Simulation summary

We ran LDA on SnNiSe [P213, cubic] (under biaxial strain of -3% in the (111) plane) and found that its computed electronic band gap is 0.00 eV. When elemental sulfur [P3221, trigonal] is calculated with GGA-PBE (remark: doubtful), the unit cell dimension a is 5.171 Å. We ran GGA-PBE on Ge2Sn3SiN8 [Pm, monoclinic] (under biaxial strain of -0.75% in the (100) plane) (remark: doubtful) and found that its hole effective mass (harmonic mean over directions) is 1.995 mₑ. We ran GGA-PBEsol on Al4P3As [Pm] (+1.5% biaxial strain in the (100) plane) and found that its volume is 21.5 Å^3/atom. We ran GGA-PBE on germanium [P63/mmc, hexagonal] and found that its volume is 20.2 Å^3/atom. In experiments on Ge (Fd-3m), the volume is 22.64 Å³/atom (298 K, diffraction). When TiGeSi [P2, monoclinic] (at a pressure of 8 GPa) is calculated with GGA-PBE, the electronic DOS in a window of about ±0.4 eV centered on the Fermi energy is 0.355 states/eV per atom. When HfMoC2 [R-3m] is calculated with GGA-PBEsol, the ρ is 11.17 g cm⁻³, the nearest-neighbor distance averaged over all atoms is 2.212 Å, the unit cell dimension a is 3.148 Å, the c is 15.51 Å and the mean Mo-site bond distance (CN = 6) is 2.194 Å. We ran r²SCAN+rVV10 on MnFe2Co4Ni5 [Pmmm] (+3.6% uniaxial strain along [001]) and found that its electronic DOS in a window of about ±0.4 eV centered on the Fermi energy is 0.695 states/eV per atom, its DOS spin polarization near EF is -53.83 % and its largest on-site spin moment is 3.233 Bohr magnetons. We ran MACE-MPA-0 (machine-learned potential) on titanium orthosilicate [Pmc21, orthorhombic] and found that its volume is 18.6 Å^3/atom. We ran GGA-PBE on CuBS2 [R3m, rhombohedral] and found that its volume is 14.8 Å^3/atom. We ran PBE+D3 on PbSr [Cmcm, orthorhombic] (uniaxially strained by +2% along [100]) and found that its volume is 37.2 Å^3/atom. Experiment gives unstrained PbSr (Cmcm) a volume of 35.66 Å³/atom (diffraction). When HT-lithium cobalt dioxide (under biaxial strain of -1.5% in the (11-20) plane) is calculated with GW (G0W0 from PBE), the computed minimum direct band gap is 2.048 eV. When Sn4Cu3Ag7Pd2 [Pm, monoclinic] (uniaxially strained by -1.2% along [001]) is calculated with GGA-PBEsol, the longest center-to-vertex distance in the Pd coordination polyhedron is 3.086 Å and the mean transverse strain ε_trans is 0.464 %. We ran GGA-PBEsol on Sn3As4 [P63/m, hexagonal] and found that its ρ is 4.916 g cm⁻³, its nearest-neighbor distance averaged over all atoms is 2.640 Å, its unit cell dimension a is 10.97 Å, its c is 4.253 Å and its mean As-site bond distance (CN = 3) is 2.657 Å. When AgInO [F-43m, cubic] is calculated with GGA-PBE, the frequency of the lowest Γ-point optical mode (negative values denote imaginary frequencies) is 94.45 cm^-1. We ran GGA-PBE on NbTaP4 [Cm, monoclinic] and found that its computed electronic band gap is 0.00 eV. We ran GGA-PBE on ZnPbS2 [R-3m, rhombohedral] and found that its formation energy from the elements is -0.47 eV per atom. We ran r²SCAN+rVV10 on ZrO2 [Pca21] (-3% biaxial strain in the (001) plane, other dimensions held) (remark: doubtful) and found that its hole effective mass (harmonic mean over directions) is 1.458 mₑ. When AlScY2N4 [R-3m, rhombohedral] is calculated with PET-OMat-S (machine-learned potential), the modulus of rigidity (Hill average) is 97.60 GPa, the isotropic Young's modulus in the Voigt–Reuss–Hill (VRH) scheme is 246.3 GPa, the C11 is 309.5 GPa, the C12 is 121.3 GPa, the C13 is 80.92 GPa and the C33 is 366.4 GPa. We ran GGA-PBE on AlGaP2 [P3m1, trigonal] and found that its C33 is 172.2 GPa and its C44 is 39.17 GPa. When AlGaIn2S6 [R3, rhombohedral] is calculated with PBEsol+D3(BJ) (remark: doubtful: it includes the strain energy of another functional's geometry), the formation energy from the elements is -0.83 eV per atom. When CSi3O8 [Cmmm, orthorhombic] is calculated with r²SCAN, the computed minimum direct band gap is 2.505 eV. We ran PBE+D3(BJ) on zirconium chloride [P2/c, monoclinic] (uniaxially strained by -2% along [100]) and found that its static k value is 6.1. We ran PBE+D3(BJ) on an ultrathin sheet of magnesium diiodide and found that its ionization energy is 6.54 eV. We ran GGA-PBE on FeBaF4 [Cmc21, orthorhombic] (alternating spin-up and spin-down (001) planes) and found that its net magnetic moment μ is 0.00 μB/atom. We ran PW91 on an ultrathin sheet of ReMoSe4 (biaxial strain ε∥ = -1.5%) and found that its electron work function is 4.29 eV. When W4SeTe7 [Pm, monoclinic] (under biaxial strain of +3% in the (001) plane) is calculated with r²SCAN+D3(BJ), the unit cell dimension a is 6.392 Å, the b-axis lattice constant is 3.577 Å, the c is 13.67 Å, the ρ is 9.077 g cm⁻³, the nearest-neighbor distance averaged over all atoms is 2.729 Å and the shortest W–neighbor distance in the first coordination shell is 2.655 Å. When NaAsF4 [R-3m, rhombohedral] is calculated with PET-MAD-S 1.6+D3(BJ) (machine-learned potential) (remark: without LO-TO splitting), the highest phonon wavenumber at q = 0 (without LO–TO splitting) is 440 cm^-1. We ran GGA-PBEsol on Cu5Ag3O4 [Cm, monoclinic] (under biaxial strain of +3% in the (001) plane) and found that its longest center-to-vertex distance in the Ag coordination polyhedron is 2.119 Å and its strain along the (001) plane normal is -4.891 %. We ran GGA-PBE on ZnCuSSe [P3m1, trigonal] (under biaxial strain of +1% in the (10-10) plane) and found that its electronic DOS in a window of about ±0.2 eV centered on the Fermi energy is 0.491 states/eV per atom, its Fermi-surface average of vF is 3.792 10⁵ m/s, its strain energy Es is 1.144 meV/atom and its avg. in-plane stress (+ = tension) is 0.994 GPa. When Se [P3121] is calculated with LDA, the volume is 22.8 Å^3/atom. As measured, it has a volume of 26.10 Å³/atom (diffraction). When a sheet of Ga6Te3Se2S (+3% uniaxial strain along a shortest lattice vector) is calculated with GGA-PBE (remark: doubtful), the E_vac − E_CBM is 4.58 eV.